Calculated properties

ScPd4InGa2 (space group P4/mmm)
functional: rev-vdW-DF2
calculated band gap: 0.0 eV

HfAgZn4 (space group P4/mmm)
functional: LDA
calculated band gap: 0.0 eV

CsRbAu2F8 (space group Imm2)
functional: HSE
remark: doubtful: it includes the strain energy of another functional's geometry
energy of mixing from CsAuF4 and RbAuF4 in the Immm structure: 2.256 meV/atom

Mg2CdO3 (space group P-3m1), under 6 GPa
functional: HSE12
calculated band gap: 4.4 eV

ZrTaSnSe6 (space group P3m1)
functional: SOGGA
remark: doubtful: it includes the strain energy of another functional's geometry
energy of formation: -0.8 eV/atom

ZrNbMo2Ge2 (space group P4mm)
functional: r²SCAN
density: 8.512 g/cm³
mean distance to the nearest neighbour: 2.691 Å
lattice constant a: 3.747 Å
lattice constant c: 7.244 Å
mean distance from the Mo site to its 8 nearest neighbours: 2.680 Å

cassiterite (SnO2), -2.4% (100) biaxial strain
functional: HSE
remark: without LO-TO splitting
top optical phonon: 791 cm-1
lab value: unstrained SnO2 (P42/mnm): highest zone-centre phonon = 781 cm⁻¹ (Raman)

InGa4As2Sb3 (space group R3m), +1.5% strain applied along the [0001] axis
functional: PET-OMat-S (machine-learned potential)
remark: without LO-TO splitting
top optical phonon: 234 cm-1

MoSnS2Se2 (space group P-6m2)
functional: LDA
remark: doubtful: it relaxed to a cell whose proportions differ from the given one's by over 8%
lowest optical phonon at the zone centre (negative if imaginary): 14.69 cm⁻¹

Nb2Ag (space group P4/nmm)
functional: r2SCAN+SOC
density of states within about 0.2 eV of the Fermi level: 0.768 states/eV per atom

NbTiGeSi3 (space group C2), on the lattice of HfTiGeSi3
functional: r2SCAN-L
density of states within about 0.2 eV of the Fermi level: 0.299 states/eV per atom

Ba2ZnCuAl6 (space group R-3m)
functional: OFR2
density of states within about 0.2 eV of the Fermi level: 0.512 states/eV per atom

GaAlPAs (space group R3m)
functional: HSE
calculated smallest direct gap: 2.146 eV

NbMo2Cu (space group P4/mmm)
functional: LDA
remark: doubtful: it includes the strain energy of another functional's geometry
energy of formation: 0.2 eV/atom

CuTlSe2 (space group I-42d)
functional: optB88-vdW
calculated band gap: 0.0 eV

Ba3Sc4O9 (space group R-3)
functional: GW (G0W0@r2SCAN)
calculated band gap: 5.1 eV

Y2AsTe (space group R-3m), constrained to the Y2PTe lattice
functional: SCAN
calculated band gap: 0.0 eV

NbPtCu4 (space group F-43m)
functional: r²SCAN
remark: without LO-TO splitting
top optical phonon: 380 cm-1

CoPt7 (space group Fm-3m)
functional: PET-OMat-S (machine-learned potential)
bulk modulus: 223 GPa

CdZn6S7 (space group R3m)
functional: PBE0
elastic constant C33: 136.8 GPa
elastic constant C44: 26.83 GPa
Poisson's ratio (Hill average): 0.312
longitudinal speed of sound in a polycrystal: 5.231 km/s
transverse speed of sound in a polycrystal: 2.737 km/s
elastic Debye temperature: 332.3 K

Ti2Ir (space group I4/mcm)
functional: PET-MAD-S 1.6 (machine-learned potential)
lowest optical phonon at the zone centre (negative if imaginary): 66.43 cm⁻¹

Hg2Tl4ClF3 (space group C222)
functional: r²SCAN
volume: 27 Å³/atom

Ba2Zn4AlGaCd2 (space group Amm2)
functional: GGA-PBEsol
bulk modulus: 50 GPa

SrAg2S2 (space group I41/amd), -1% strain applied along the [110] axis
functional: PET-OMat-S (machine-learned potential)
remark: without LO-TO splitting
top optical phonon: 329 cm-1